DFT results

* hexagonal TlScSe₂ (P6₃/mmc): HSE06 theoretical least direct gap 2.06 eV
* K35F39 (P-1): HSE06 theoretical least direct gap 3.10 eV
* BaMnO3 (P-6m2): HSE06 theoretical least direct gap 3.53 eV
* triclinic Ra₄SrUO₈ (P1̄): HSE06 theoretical least direct gap 3.54 eV
* SrSc2O4 (Pnma): r²SCAN theoretical least direct gap 4.01 eV
* vacancy-ordered double perovskite Rb₂PtBr₆: HSE06 theoretical least direct gap 2.11 eV
* tetragonal Cu₄TiTe₄ (P4̄2m): HSE06 theoretical least direct gap 1.37 eV
* Cs2HgPdI6 (I4/mmm): HSEsol theoretical least direct gap 2.15 eV, density 5.37 g/cm³, energy above competing phases 19 meV/atom
* BiCuS2 (Pnma): HSE06 theoretical least direct gap 1.47 eV, theoretical band gap with spin-orbit coupling 1.07 eV [expt.: band gap 1.65 eV, band gap 1.65 eV (approximate value)]
* monoclinic K₂Tl₈Se₅ (C2): HSE06 theoretical least direct gap 0.45 eV
* Cs3Fe3O4(SeO4)2 (C2): PBE theoretical least direct gap 0.98 eV
* A-type Sc₂O₃: HSE06 theoretical least direct gap 5.66 eV, density 4.18 g/cm³, energy above competing phases 144 meV/atom [expt.: Sc2O3 (Ia-3): band gap 6.3 eV; Sc2O3 (cubic, Ia-3): density 3.86 g/cm³ (293 K)]
* tetragonal NaHg₂InTe₄ (I4̄2m): HSE06 theoretical least direct gap 0.89 eV
* NaInTeSe (P63/mmc): HSE06 theoretical least direct gap 1.01 eV
* tetragonal K₃Fe₄O₈ (P4̄): r2SCAN+U theoretical least direct gap 1.12 eV
* CsMgP (P4/nmm): PBE theoretical least direct gap 1.42 eV
* monoclinic NaCu₃S₂ (C2/m): HSE06 theoretical least direct gap 1.20 eV, density 4.29 g/cm³
* trigonal CsAsF₆ (P3m1): PBE0 theoretical least direct gap 9.22 eV, density 3.07 g/cm³, energy above competing phases 7 meV/atom
* alpha-MgSO₄: PBE theoretical least direct gap 5.47 eV
* β-PbO₂ (P4₂/mnm): HSE06 theoretical least direct gap 0.39 eV, density 9.55 g/cm³ [expt.: density 9.38 g/cm³ (298 K)]
* cubic KPF₆ (F4̄3m): PBE0 theoretical least direct gap 10.58 eV, density 2.19 g/cm³, energy above competing phases 8 meV/atom [expt.: KPF6 (phase not stated): density 2.591 g/cm³]
* orthorhombic La₄O₄Se₃ (Amm2): PBE theoretical least direct gap 1.49 eV [expt.: band gap 1.9 eV (powder, diffuse reflectance)]
* rhombohedral Sb₂TeSe₂ (R3m): HSE06 theoretical least direct gap 0.64 eV
* MgSnP2 (Cmmm): r2SCANh theoretical least direct gap 1.43 eV, density 3.25 g/cm³, energy above competing phases 67 meV/atom
* SrAlO(BO3) (P-6): HSE06 theoretical least direct gap 6.30 eV
* LiAg3TiTe4 (P-43m): HSE06 theoretical least direct gap 1.95 eV
* cubic Rb₂Be₂O₃ (I2₁3): HSE06 theoretical least direct gap 4.18 eV, density 3.38 g/cm³, energy above competing phases 74 meV/atom
* CaAl3GeS5 (P-3m1): HSE06 theoretical least direct gap 1.03 eV
* trigonal MnReI₆ (P3̄1m): r2SCAN+U+rVV10 theoretical least direct gap 1.23 eV
* rhombohedral Ba₂SbBr (R3̄m): r2SCAN+rVV10 theoretical least direct gap 1.19 eV
* tetragonal BeGa₂S₄ (I4̄): HSE06 theoretical least direct gap 3.88 eV
* AgZn2BS4 (I-4): r2SCANh theoretical least direct gap 2.79 eV, density 4.35 g/cm³